DFT results

[DFT (r2SCAN)] pyrite-type stannic oxide, Sn-site Te (TeSn), on 1 of 8 sublattice sites: substitution energy E_sub = 3.35 eV
[DFT (PBEsol)] tetragonal V3B2 (P4/mbm), vanadium-site Ge (Ge_{V}) (12-fold site), on 1 of 18 sublattice sites: DOS within ~0.4 eV of E_F = 0.406 states/eV per atom
[DFT (r2SCAN)] orthorhombic Ag2CdSnS2Se2 (Fmm2): lattice parameter a = 8.201 angstrom, cell length b = 8.413 angstrom, lattice constant c = 12.16 angstrom
[hybrid DFT (HSE06)] BaCuP2O7 (P-1), neutral O vacancy (site 6 of 7), 44-atom cell: maximum local spin moment = 0.806 μ_B
[DFT (PBEsol)] beta-magnesium silicide: longitudinal sound speed in the polycrystalline material = 7.695 km s⁻¹, aggregate shear-wave velocity V_S = 4.826 km s⁻¹, elastic Debye temperature θ_D = 572.8 K; vs experiment: Debye temperature = 578 K (from elastic constants, from measured elastic constants)
[DFT (PBEsol)] monoclinic RbMn2Cr3S8 (Cm): DOS within ~0.4 eV of E_F = 0.502 states/eV per atom, spin polarization near E_F = -27.43 %, maximum local spin moment = 2.737 μ_B, energy relative to the composition-weighted average of RbCr5S8 and RbMn5S8 in their C2/m forms = 10.77 meV atom⁻¹
[OFR2] V3SiGe5 (C2) (remark: doubtful: it includes the strain energy of another functional's geometry): energy relative to the composition-weighted average of VSi2 and VGe2 in their P6222 forms = 15.91 meV atom⁻¹
[AM05] rhombohedral ordered Cd0.25Zn0.75Te (R3m), neutral vacancy on the Te sublattice (VTe) (site 1 of 4), 32-atom host supercell: computed width of the largest electronic gap close to E_F = 0.827 eV, computed E_LUMO − E_HOMO = 0.827 eV
[hybrid DFT (HSE06)] MoNiB2 (Pnma), neutral Ni vacancy, 32-atom cell, from the pure elements (remark: doubtful: it includes the strain energy of another functional's geometry): ΔE_f = 1.83 eV
[DFT (PBEsol)] LaCu2F6 (C2/m), (110) surface, 3.7 Å film: γ_surf = 0.27 J/m²
[HSE12s] MgLa2Al (Fm-3m): DOS within ~0.2 eV of E_F = 0.653 states/eV per atom, mean Fermi velocity ⟨v_F⟩ = 2.977 10⁵ m/s
[DFT (PBEsol)] tetragonal Ti5Si4 (P4_12_12), Si-site Al (AlSi) (site 2 of 2), on 1 of 16 sublattice sites: DOS within ~0.4 eV of E_F = 0.656 states/eV per atom
[DFT (r2SCAN)] monoclinic ordered BaPt3Sn0.5Ge0.5 (C2/m): DOS within ~0.4 eV of E_F = 0.316 states/eV per atom
[HSE12] trigonal RuCoCu (10-10) surface (P-3m1), film 6.7 angstroms in thickness (remark: doubtful: the run may have ended in a false, metastable or unconverged electronic or spin state): net magnetization = 1.02 μB per atom
[r2SCAN+SOC] BaCu2Si (Pmmn), (100) surface, 6.2 Å film: DOS within ~0.2 eV of E_F = 0.433 states/eV per atom
[r2SCAN+D3(BJ)] hexagonal ordered GaSe0.25S0.75 (P-6m2), Ga-site Pb (PbGa) (site 4 of 4), on 1 of 24 sublattice sites: lattice parameter a = 3.655 angstrom, lattice constant c = 31.42 angstrom, average distance from the dopant site to its 4 nearest neighbors = 2.715 angstrom, relative change in mean atomic volume = 1.917 %
[hybrid DFT (HSE06)] tetragonal Mn2AlSi (P4/mmm), Si-site Ga (GaSi), on 1 of 8 sublattice sites: DOS within ~0.4 eV of E_F = 0.392 states/eV per atom, spin polarization near E_F = -44.93 %, total spin moment per cell = 46.86 μ_B, maximum local spin moment = 3.129 μ_B
[HSEsol] CsThS2F (P21/m), (100) surface, 7.9 Å film: computed E_g = 3.94 eV
[hybrid DFT (HSE06)] IrCo5Al6 (Cmmm), (010) surface, 12.1 Å film: work function φ = 4.76 eV
[hybrid DFT (HSE06)] monoclinic Ba3In2As4 (110) surface (C2/m), film 12.5 angstroms in thickness: ionisation energy = 3.96 eV
[SG4] tetragonal Nb3Au2 (I4/mmm), Nb-site W (WNb) (next to 2 Au and 12 Nb), 6.67% W substitution: DOS within ~0.4 eV of E_F = 0.639 states/eV per atom
[DFT (r2SCAN)] SrAu3Sn3 (Pmmn): DOS within ~0.4 eV of E_F = 0.324 states/eV per atom
[rev-vdW-DF2] tetragonal YBiSe (100) surface (P4/nmm), film 10.6 angstroms in thickness (remark: doubtful): DOS within ~0.2 eV of E_F = 0.390 states/eV per atom
[DFT (PBEsol)] hexagonal vanadium disilicide (11-20) surface, film 5.3 angstroms in thickness: work function φ = 4.38 eV; vs experiment: VSi2 (P6222): work function = 3.2 eV (298 K)